Simulation summary

Q: What does r²SCAN give for TaNbVN3 (P-6m2) (P-6m2 order with 0% unlike pairs)?
A: The cell volume per atom is 10.1 Å^3/atom.

Task: estimate the GGA-PBEsol result for Cd2SSe (R3m).
Answer: cell volume per atom 26.5 Å^3/atom

Task: estimate the GGA-PBEsol result for LiGaS2 (P21).
Answer: cell volume per atom 20.3 Å^3/atom
When LiGaS2 (Pna21) is measured, the volume is 19.90 Å³/atom (diffraction).

Q: What does PW91 give for NiPtCuAl (F-43m)?
A: The cell volume per atom is 13.2 Å^3/atom.

Q: What does GGA-PBEsol give for NbMnFe4 (P-6m2)?
A: The cell volume per atom is 12.1 Å^3/atom.

Q: What does MACE-MPA-0 (machine-learned potential) give for Cu3Al5 (Pm) (+2% uniaxial strain along [100])?
A: The cell volume per atom is 14.4 Å^3/atom.

Q: What does PBE+D3(BJ) give for InGaS2 (P-6m2) (-0.75% uniaxial strain along [1-100])?
A: The cell volume per atom is 23.8 Å^3/atom.

Task: estimate the r²SCAN result for lithium chloride (LiCl) (P63mc) (at 2 GPa).
Answer: cell volume per atom 19.3 Å^3/atom
When LiCl (Fm-3m) at ambient pressure is measured, the volume is 17.00 Å³/atom (diffraction).

Q: What does GGA-PBEsol give for HfZrW2Mo2 (Imm2) (+2.25% biaxial strain in the (001) plane)?
A: The cell volume per atom is 18.2 Å^3/atom.

Task: estimate the revPBE result for FeMnO2 (C2/m).
Answer: cell volume per atom 10.7 Å^3/atom

Task: estimate the GGA-PBE result for Zr2N2O (P21/m) (+1.5% biaxial strain in the (001) plane).
Answer: cell volume per atom 13.2 Å^3/atom

Q: What does GGA-PBEsol give for CsRbGe2Cl6 (P4/mmm)?
A: The cell volume per atom is 28.2 Å^3/atom.